DFT results

Within rev-vdW-DF2, a nanosheet of MgGeSi2O6 (space group R3) (number of layers: 1) (remark: doubtful) is found to have an IP of 4.8 eV.
Within GGA-PBE, the (100) surface of Ga3As2Sb (space group Imm2) (6.2 Å film) is found to have an IP of 4.7 eV.
Within GGA-PBEsol, the (11-20) SnGeSi surface (space group P3m1) (slab thickness 4.2 Å, H-passivated) is found to have an IP of 4.9 eV.
the (110) WSiO4 surface (space group I41md) (film 8.7 angstroms in thickness) was studied in GGA-PBE, where its IP equals 4.7 eV.
Within HSE06@PBE, the (010) surface of HfO2 (hafnium oxide) (space group Pca21) (film 15.1 angstroms in thickness) is found to have an IP of 8.2 eV.
Within PBE+D3, the (010) surface of Ga2AlAs3 (space group Imm2) (12.1 Å film) is found to have an IP of 5.1 eV.
Within LDA, a nanosheet of ordered In0.5Ga0.5Se (space group R3m) (4 monolayers) (remark: doubtful) is found to have an IP of 5.0 eV.
Within GGA-PBEsol, a slab model of the (110) surface of InP (indium phosphide) (roughly 8 angstroms thick) is found to have an IP of 5.2 eV.
Within AM05, the (001) surface of AlSc2N3 (space group Immm) (18.5 Å film) is found to have an IP of 3.3 eV.
Within PBE+D3(BJ), the (010) surface of CdHg4Se4Te (space group Imm2) (9.0 Å film) is found to have an IP of 5.3 eV.
the (11-20) InAlCO surface (space group P3m1) (film 3.4 angstroms in thickness) was studied in GGA-PBE, where its IP equals 5.0 eV.
the (11-20) wurtzite copper(I) chloride surface (space group P63mc) (film 5.7 angstroms in thickness) was studied in LDA, where its IP equals 5.9 eV.
Within HSE06, the (100) CuNbO3 surface (space group C2/m) (film 5.1 angstroms in thickness) is found to have an IP of 6.9 eV.
A nanosheet of SnSeS (space group P1) (2 monolayers) was studied in PBE+D3(BJ) (remark: doubtful), where its IP equals 6.3 eV.
A nanosheet of ordered In0.5Ga0.5S (space group P3m1) (number of layers: 1) was studied in PBE+D3(BJ) (remark: doubtful), where its IP equals 6.5 eV.
Within PBE+D3, the (11-20) ordered In0.5Ga0.5As0.5Sb0.5 surface (space group P3m1) (film 4.4 angstroms in thickness) is found to have an IP of 5.2 eV.
Measurements on SnSe (orthorhombic (GeS-type, Pnma)) find an ionisation energy of 4.92 eV ((100) face, XPS secondary cut-off). A nanosheet of orthorhombic tin selenide (space group Pnma) (number of layers: 1) was studied in r²SCAN, where its IP equals 4.6 eV.
Within SCAN, the (010) ordered In0.4Ga0.4Al0.2As surface (space group Cm) (film 4.1 angstroms in thickness) is found to have an IP of 5.5 eV.
the (110) NaCl-type lithium hydride surface (film 9.9 angstroms in thickness) was studied in GGA-PBE, where its IP equals 4.1 eV.
Within PBE0@PBE, a nanosheet of PbSe (lead selenide) (space group Cmcm) (4 monolayers) is found to have an IP of 5.1 eV.
Within HSE06, the (11-20) Al3P2As surface (space group P3m1) (film 7.8 angstroms in thickness) is found to have an IP of 6.1 eV.
the (100) Ag2PAs2Br surface (space group Pmn21) (film 5.6 angstroms in thickness) was studied in GGA-PBE (remark: doubtful: the cells may differ in a second way, such as a distortion that only some of them made, so their differences needn't come from the stated change), where its IP equals 4.9 eV.
A nanosheet of ordered Sn0.5Ge0.5SSe (space group Pm) (3 monolayers) was studied in PBE+D3(BJ) (remark: doubtful), where its IP equals 5.5 eV.
Within rSCAN, the (0001) hexagonal lutetium oxide surface (film 17.2 angstroms in thickness) is found to have an IP of 6.8 eV.